Computed values

| compound | symmetry | case | experimental value | theory | calculated band gap [eV] |
|---|---|---|---|---|---|
| rocksalt PbSe | - | lattice parameters and atomic positions from r2SCAN+rVV10 | band gap 0.27 eV (powder, diffuse reflectance) | evGW0 | 0.93 |
| tolbachite (CuCl₂) | - | - | - | PBE0 | 3.80 |
| orthorhombic Ba₂TiGe₂O₈ | Cmm2, no. 35 | - | - | r²SCAN+D3 | 4.53 |
| tetragonal Cs₂PdSe₈ | I4₁/acd, no. 142 | lattice parameters and atomic positions from r2SCAN+rVV10 | - | an optimally tuned hybrid with r²SCAN's spin-orbit coupling | 2.47 |